DFT results

According to DFT-HSE06, CuZnO2 (P-6m2) has a theoretical bandgap of 0.00 eV.

At the GW (G0W0 from PBE) level, yttrium niobium oxide (YNbO$_{4}$) (P$\bar{4}$m2) shows a theoretical bandgap of 2.87 eV. Experiment gives YNbO4 (monoclinic fergusonite, C2/c) a band gap of 4.55 eV (powder, UV-vis diffuse reflectance).

According to HSE06@PBE, 2H-MoTe2 (P63/mmc) has a theoretical bandgap of 1.09 eV. In experiments on MoTe2 (P63/mmc), the band gap is 1.0 eV (2H, bulk, indirect).

At the HSE06@PBE level, GeSiO$_{4}$ (P2$_{1}$/c) (+2.25% strain along [001], no Poisson relaxation) shows a theoretical bandgap of 4.79 eV.

At the DFT-r2SCAN level, Ru3RhCo2Al6 (Cmmm) (-0.8% biaxial strain in the (001) plane) shows a theoretical bandgap of 0.00 eV.

At the GLLB-SC level, zinc telluride (ZnTe) (P6$_{3}$mc) shows a theoretical bandgap of 2.10 eV. Experiment gives ZnTe (F-43m) a band gap of 2.26 eV.

According to PBE0@PBE, γ-GaSe ((0001) plane strained biaxially by -2%) (remark: doubtful: the step to a band edge, which was taken from another method's bands, may not hold here) has a theoretical bandgap of 2.48 eV. Measurements on unstrained GaSe (R3m) find a band gap of 2.0 eV.

According to GFN1-xTB (tight binding), 14H-SiC (uniaxial strain ∥ [11$\bar{2}$0]: +0.8%) has a theoretical bandgap of 2.12 eV. As measured, unstrained SiC (phase not stated) has a band gap of 3.0 eV (indirect).

According to PBE0@PBE, Sn$_{3}$Ge$_{2}$SiN$_{8}$ (Pm) ((001) plane strained biaxially by +1%) has a theoretical bandgap of 2.98 eV.

At the DFT-PBE level, Mn$_{2}$Fe$_{2}$CoNi$_{3}$ intermetallic (P4mm) (remark: doubtful) shows a theoretical bandgap of 0.00 eV.

At the revTPSS level, FeCoPt intermetallic (Imm2) shows a theoretical bandgap of 0.00 eV.

At the GW (G0W0 from PBE) level, NaZnHF$_{2}$ (Pmmm) (under 5 GPa) shows a theoretical bandgap of 5.38 eV.

At the r2SCAN+rVV10 level, platinum nickel silicide (Pt$_{3}$NiSi$_{4}$) (Pmc2$_{1}$) ((001) plane strained biaxially by +1.5%) shows a theoretical bandgap of 0.00 eV.

At the PBE0@PBE level, AlGa2N3 (Cc) (-0.5% uniaxial strain along [100]) shows a theoretical bandgap of 4.48 eV. Experimentally, AlGa2N3 (alloy, P63mc) has a band gap of 4.09 eV (film, photoluminescence peak).

According to DFT-HSE06, GeSi$_{3}$ (Pm) has a theoretical bandgap of 1.12 eV.

At the RPBE level, NaSr$_{2}$LaTi$_{4}$O$_{12}$ (P$\bar{4}$2m) ((001) plane strained biaxially by +1.6%) shows a theoretical bandgap of 1.81 eV.

According to DFT-HSE06, a 2D slab of Bi$_{3}$SbTe$_{6}$ (biaxial strain ε$_{∥}$ = +1.2%) has a theoretical bandgap of 1.19 eV.

According to DFT-PBE, zirconium titanium cobalt silicide (ZrTiCo$_{2}$Si$_{4}$) (Pm) (+3% biaxial strain parallel to (100), zero out-of-plane strain) has a theoretical bandgap of 0.00 eV.

At the DFT-PBEsol level, Si2N2O (Cmc21) (+2.4% biaxial strain in the (010) plane) shows a theoretical bandgap of 4.50 eV.

At the PBE+D3(BJ) level, InAuO (Cmme) (at 6 GPa) shows a theoretical bandgap of 0.00 eV.

At the rev-vdW-DF2 level, gold bismuth hydride (AuBiH$_{4}$) (Cmmm) (under 4 GPa) shows a theoretical bandgap of 0.00 eV.

According to PBE0@PBE, cubic CaSnO$_{3}$ has a theoretical bandgap of 4.65 eV. Measurements on CaSnO3 (orthorhombic perovskite, Pnma) find a band gap of 4.4 eV.

According to DFT-PBEsol, AgInBi intermetallic (Imm2) (uniaxial strain ∥ [010]: +1%) has a theoretical bandgap of 0.00 eV.

According to LAK, niobium zirconium oxide (NbZr$_{2}$O$_{6}$) (I4/mmm) ((110) plane strained biaxially by +1.2%) has a theoretical bandgap of 0.00 eV.